manganese cobalt silicide (Mn₂Co₃Si) (space group #164) by the RPA on formation and cohesion (on r2SCAN's orbitals) (remark: from α-Mn and ferromagnetic hcp Co) => formation energy by the RPA -0.25 eV per atom
intermetallic IrPt₂ (space group #164) by the RPA on formation and cohesion (on r2SCAN's orbitals) => formation energy by the RPA 0.03 eV per atom, cohesive energy by the RPA 6.10 eV per atom
intermetallic FeGa₄ (space group #229) by the RPA on formation and cohesion (on r2SCAN's orbitals) => formation energy by the RPA -0.14 eV per atom, cohesive energy by the RPA 3.16 eV per atom
intermetallic CaCu₅ (space group #191) by the RPA on formation and cohesion (on r2SCAN's orbitals) => formation energy by the RPA -0.10 eV per atom, cohesive energy by the RPA 3.07 eV per atom
FeSi-type RuSi (space group #198) by the RPA on formation and cohesion (on r2SCAN's orbitals) => formation energy by the RPA -0.61 eV per atom, cohesive energy by the RPA 6.13 eV per atom; vs experimental value: RuSi (phase not stated): formation enthalpy -67 kJ/mol (298 K)
Ge3Te4 (space group R-3m) by the RPA on formation and cohesion (on r2SCAN's orbitals) => formation energy by the RPA 0.03 eV per atom, cohesive energy by the RPA 2.90 eV per atom
C15 ZrCo₂ (space group #227) by the RPA on formation and cohesion (on r2SCAN's orbitals) (remark: from hcp Zr and ferromagnetic hcp Co) => formation energy by the RPA -0.21 eV per atom; vs experimental value: formation enthalpy -107 kJ/mol (298 K, direct synthesis calorimetry)
Hf3ZnN (space group Cmcm) by the RPA on formation and cohesion (on r2SCAN's orbitals) => formation energy by the RPA -0.86 eV per atom, cohesive energy by the RPA 5.84 eV per atom
bismuth scandium oxide (BiSc₂O₂) (space group #139) by the RPA on formation and cohesion (on r2SCAN's orbitals) => formation energy by the RPA -2.74 eV per atom, cohesive energy by the RPA 5.80 eV per atom
Sc₃Te₂S₂ (space group #166) by the RPA on formation and cohesion (on r2SCAN's orbitals) => formation energy by the RPA -1.67 eV per atom, cohesive energy by the RPA 4.77 eV per atom
hafnium tantalum nitride (HfTa₂N) (space group #129) by the RPA on formation and cohesion (on r2SCAN's orbitals) => formation energy by the RPA -0.84 eV per atom, cohesive energy by the RPA 7.66 eV per atom
erbium iridium phosphide (ErIrP) (space group #109) by the RPA on formation and cohesion (on r2SCAN's orbitals) => formation energy by the RPA -1.22 eV per atom
niobium carbide (Nb₁₀C₇) (space group #12) by the RPA on formation and cohesion (on r2SCAN's orbitals) => formation energy by the RPA -0.63 eV per atom, cohesive energy by the RPA 7.65 eV per atom
copper germanide (Cu₇Ge) (space group #225) by the RPA on formation and cohesion (on r2SCAN's orbitals) => formation energy by the RPA -0.01 eV per atom, cohesive energy by the RPA 3.34 eV per atom
aluminum zirconium nitride (AlZr₃N₂) (space group #194) by the RPA on formation and cohesion (on r2SCAN's orbitals) (remark: from hcp Zr) => formation energy by the RPA -1.39 eV per atom
L12 ScAl₃ by the RPA on formation and cohesion (on r2SCAN's orbitals) => formation energy by the RPA -0.47 eV per atom, cohesive energy by the RPA 3.87 eV per atom; vs experimental value: formation enthalpy -174 kJ/mol (L12 ordered cubic, 300 K)
Ti₂InN MAX phase by the RPA on formation and cohesion (on r2SCAN's orbitals) (remark: from hcp Ti and fcc In) => formation energy by the RPA -1.09 eV per atom
intermetallic AuZn (space group #194) by the RPA on formation and cohesion (on r2SCAN's orbitals) => formation energy by the RPA -0.13 eV per atom, cohesive energy by the RPA 2.32 eV per atom; vs experimental value: AuZn (Pm-3m): formation enthalpy -46.1 kJ/mol (298 K)
Zr3GeN2 (space group P63/mmc) by the RPA on formation and cohesion (on r2SCAN's orbitals) (remark: from hcp Zr) => formation energy by the RPA -1.43 eV per atom
Ti2ZnN (space group P63/mmc) by the RPA on formation and cohesion (on r2SCAN's orbitals) (remark: from hcp Ti) => formation energy by the RPA -1.03 eV per atom
L21 Ni₂TiGa by the RPA on formation and cohesion (on r2SCAN's orbitals) (remark: from hcp Ti) => formation energy by the RPA -0.55 eV per atom; vs experimental value: formation enthalpy -170 kJ/mol (give or take 0.023, by high-temperature direct reaction calorimetry)
MgIn2SnAs4 (space group I-42m) by the RPA on formation and cohesion (on r2SCAN's orbitals) (remark: from fcc In, white Sn and grey As) => formation energy by the RPA -0.36 eV per atom
L12 TiRh₃ by the RPA on formation and cohesion (on r2SCAN's orbitals) (remark: from hcp Ti) => formation energy by the RPA -0.62 eV per atom
tetragonal Ni₃P by the RPA on formation and cohesion (on r2SCAN's orbitals) => formation energy by the RPA -0.36 eV per atom, cohesive energy by the RPA 4.39 eV per atom; vs experimental value: formation enthalpy -52.4 kcal/mol, or -0.568 eV/atom (298 K)